| formula | space group | method | volume [Å³/atom] | expt. |
|---|---|---|---|---|
| K2TcN3 | Cmcm | DFT (r2SCAN) | 20.0 | - |
| LaCuTeS | P2_1/c | DFT (r2SCAN) | 23.8 | volume 23.46 Å³/atom (153 K, diffraction) |
| Hf3Te2 | I4/mmm | r²SCAN+rVV10 | 24.8 | - |
| SrCu2GeS4 | I-42m | r²SCAN+rVV10 | 20.0 | SrCu2GeS4 (P32): volume 20.81 Å³/atom (diffraction) |
| LaNi2P2 | I4/mmm | DFT (r2SCAN) | 15.4 | volume 15.47 Å³/atom (diffraction) |
| Zn7Rh(O2)8 | P-1 | DFT (r2SCAN) | 9.8 | - |
| Bi7MoSi8O28 | P1 | DFT (r2SCAN) | 13.3 | - |
| Y3Ga5O12 | Ia-3d | DFT (r2SCAN) | 11.6 | volume 11.55 Å³/atom (diffraction) |